Computed values

DFT-r2SCAN run on Ac6IrO12 (space group R-3) (remark: the magnetic order is undecided) finished: magnetic moment per atom = 0.16 Bohr magnetons per atom
DFT-r2SCAN run on stillwellite-type strontium borophosphate finished: ρ = 3.75 g/cm³, energy above the lowest-energy combination of other phases = -25 meV/atom, cohesive energy = 6.10 eV/atom [observed: density = 3.699 g/cm³ (trigonal, X-ray density)]
HSE06 with spin-orbit coupling run on HgInAsSe (space group R3m, rhombohedral) finished: HSE06 band gap including spin–orbit coupling = 0.09 eV, signed inversion gap at the HSE06 level (positive if normal, negative if inverted) = 0.09 eV
DFT-HSE06 run on Gd₄O₄Se₃ (space group Cm, monoclinic) finished: theoretical electronic band gap = 1.69 eV [observed: Gd4O4Se3 (C2/m): band gap = 1.46 eV (powder, diffuse reflectance)]
r2SCAN+rVV10 run on Ba₅Ga₆O₁₄ (space group Cmc2₁, orthorhombic) finished: min ω_opt(Γ) = -7 cm-1, highest phonon frequency at Γ with the non-analytical term correction = 754 cm-1
DFT-r2SCAN run on BaSn₃S₄ (space group Pm, monoclinic) finished: magnetic moment per atom = 0.00 Bohr magnetons per atom
Boltzmann equation in r2SCAN+rVV10 run on NdPtI (space group P-3m1, trigonal), temperature: 300 finished: directionally averaged lattice thermal conductivity κL at 300 K from the r2SCAN phonon BTE = 1.30 W/mK, minimum over directions of the lattice thermal conductivity κl at 300 K from r2SCAN Boltzmann transport = 0.51 W/mK, ratio of the largest to the smallest principal lattice thermal conductivity at 300 K in r2SCAN with van der Waals interactions = 3.31, mean fractional phonon linewidth ⟨Γ/ω⟩ at T = 300 K from vdW-corrected r²SCAN = 2.8 %, relative coherence contribution to the lattice thermal conductivity at 300 K (BTE, r2SCAN) = 8.00 %
r2SCAN+U run on La₂Mo₃O₁₂ (lanthanum(III) molybdate) (space group C2/c, monoclinic) finished: ρ = 4.87 g/cm³, energy above the lowest-energy combination of other phases = -6 meV/atom [observed: density = 4.77 g/cm³ (289 K)]